Computed values

With SevenNet-0+D3(BJ) (machine-learned potential), we obtain for CdHgSTe (space group P3m1, No. 156) (ε_[0001] = +1%, uniaxial) (remark: without LO-TO splitting) a highest Γ-point phonon frequency of 246 1/cm.
With LAK, we obtain for a sheet of GeP an IP of 5.99 eV.
With PET-OMat-S (machine-learned potential), we obtain for HfGa4 (space group Im-3m) a Poisson's ratio from the Hill-averaged bulk and shear moduli of 0.328.
With DFT (PBEsol), we obtain for Ba2Au2CS (space group P-6m2) an E$_{form}$ of -0.21 eV per atom.
Calculations on Ti$_3$VO$_8$ (space group Cmmm, No. 65) ((001)-plane biaxial strain: +1.2%) with DFT (PBEsol) yield a highest spin moment of any atom of 0.817 μB, an energy relative to the unstrained structure of 2.982 meV/atom and a mean in-plane stress σ$_∥$ (positive = tensile) of 4.319 GPa.
With PET-MAD-S 1.6 (machine-learned potential), we obtain for Pd$_3$Cu$_3$Sn$_2$ (space group R$\bar{3}$m, No. 166) (under 16 GPa) a mean atomic volume of 13.6 A^3/atom.
Calculations on titanium(IV) oxide-II with DFT (PBE) yield a mean atomic volume of 10.5 A^3/atom. As measured, TiO2 (P42/mnm) has a volume of 10.39 Å³/atom (diffraction).
With DFT (PBEsol), we obtain for copper thiogallate (space group Amm2, No. 38) an energy per atom referenced to the I$\bar{4}$2d atomic arrangement of 89.33 meV/atom.
With r2SCAN+D3(BJ), we obtain for TaMoS$_2$Te$_2$ (space group P$\bar{6}$m2, No. 187) a mean atomic volume of 22.1 A^3/atom.
With revPBE+D3(BJ), we obtain for ordered GaP$_{0.5}$As$_{0.5}$ (space group Pmn2$_1$, No. 31) an average electron effective mass of 0.17 m₀.
Calculations on rhombohedral AgBiSe2 (space group R-3m) (-0.8% biaxial strain in the (10-10) plane) with DFT (PBE) (remark: doubtful: the gap is so narrow that the bands may be crossed or inverted) yield a theoretical minimum direct energy gap of 0.802 eV.
Calculations on CuLi2F3 (space group I4/mmm) with PET-MAD-S 1.6 (machine-learned potential) (remark: doubtful: it relaxed to a cell whose proportions differ from the given one's by over 8%) yield an elastic stiffness c44 of 21.06 GPa.
With DFT (PBEsol), we obtain for Sc$_5$YN$_6$ (space group C2/m, No. 12) a density of 4.715 g/cm3, an average nearest-neighbor distance of 2.234 Å, a unit-cell edge length a of 16.66 Å, a unit-cell edge length b of 3.208 Å, a unit cell dimension c of 5.560 Å and a β (conventional cell) of 109.5 °.
With WC, we obtain for Zn5Ga (space group P-6m2) (-3% uniaxial strain along [1-100]) a uniaxial stress (+ tensile, − compressive) of -4.116 GPa.
With PBE+D3(BJ), we obtain for WNbS3Se (space group P3m1) an E$_{form}$ of -0.95 eV per atom.
With PW91, we obtain for NaTa$_3$O$_8$ (space group Pmmn, No. 59) (remark: doubtful: it includes the strain energy of another functional's geometry) an E$_{form}$ of -2.78 eV per atom.